PET-OMat-S+D3(BJ) (machine-learned potential) gives monoclinic C14H8S6 in P21/c, No. 14 (P = 2 GPa) (remark: without LO-TO splitting) a highest phonon wavenumber at q = 0 (without LO–TO splitting) of 3212 cm⁻¹.
SevenNet-l3i5 (machine-learned potential) gives monoclinic TiAu2Sr2Se5 in C2/m, No. 12 (remark: without LO-TO splitting) a highest phonon wavenumber at q = 0 (without LO–TO splitting) of 201 cm⁻¹.
PBEsol predicts that tetragonal ordered NiIr2Ga0.5Al0.5 in P4/mmm, No. 123 (remark: without LO-TO splitting) has a highest phonon wavenumber at q = 0 (without LO–TO splitting) of 344 cm⁻¹.
MACE-MPA-0 (machine-learned potential) predicts that cubic CrC in Fm-3m, No. 225 (remark: without LO-TO splitting) has a highest phonon wavenumber at q = 0 (without LO–TO splitting) of 187 cm⁻¹.
PBEsol predicts that orthorhombic W3In2O12 in Pbcn, No. 60 (remark: without LO-TO splitting) has a highest phonon wavenumber at q = 0 (without LO–TO splitting) of 1014 cm⁻¹.
PET-OMAD-S (machine-learned potential) predicts that tetragonal Au3Lu2Y in P4/mmm, No. 123 (remark: without LO-TO splitting) has a highest phonon wavenumber at q = 0 (without LO–TO splitting) of 148 cm⁻¹.
rigid-ion Morse (force field) predicts that hexagonal Sc2MgSiO6 in P-6m2, No. 187 (remark: without LO-TO splitting) has a highest phonon wavenumber at q = 0 (without LO–TO splitting) of 988 cm⁻¹.
PET-OMAD-S (machine-learned potential) predicts that InAlSb2 in R3m (+2% biaxial strain in the (0001) plane) (remark: without LO-TO splitting) has a highest phonon wavenumber at q = 0 (without LO–TO splitting) of 305 cm⁻¹.
PET-OMat-S (machine-learned potential) gives orthorhombic Ti5Co6Ta in Cmmm, No. 65 (remark: without LO-TO splitting) a highest phonon wavenumber at q = 0 (without LO–TO splitting) of 304 cm⁻¹.
PBEsol predicts that tetragonal AgCu2Au in P4/mmm, No. 123 (remark: without LO-TO splitting) has a highest phonon wavenumber at q = 0 (without LO–TO splitting) of 211 cm⁻¹.
SevenNet-0 (machine-learned potential) predicts that tetragonal Lu2La2Ge2O in I4/mmm, No. 139 (remark: without LO-TO splitting) has a highest phonon wavenumber at q = 0 (without LO–TO splitting) of 268 cm⁻¹.
MACE-MPA-0 (machine-learned potential) predicts that PdPtCu2O4 in P2/m (remark: without LO-TO splitting) has a highest phonon wavenumber at q = 0 (without LO–TO splitting) of 464 cm⁻¹.
HSE06 predicts that orthorhombic AlSb in Cmcm, No. 63 (remark: without LO-TO splitting) has a highest phonon wavenumber at q = 0 (without LO–TO splitting) of 246 cm⁻¹. Measurements on AlSb (F-43m) find a highest zone-centre phonon of 319 cm⁻¹ (infrared reststrahlen reflectivity).
PBEsol predicts that orthorhombic TaLiO3 in Cmcm, No. 63 (remark: without LO-TO splitting) has a highest phonon wavenumber at q = 0 (without LO–TO splitting) of 878 cm⁻¹.
PET-MAD-S 1.6 (machine-learned potential) predicts that orthorhombic AgMg2Cl5 in Cmcm, No. 63 (remark: without LO-TO splitting) has a highest phonon wavenumber at q = 0 (without LO–TO splitting) of 334 cm⁻¹.
LDA predicts that tetragonal AgAu2Sb in P4/mmm, No. 123 (remark: without LO-TO splitting) has a highest phonon wavenumber at q = 0 (without LO–TO splitting) of 158 cm⁻¹.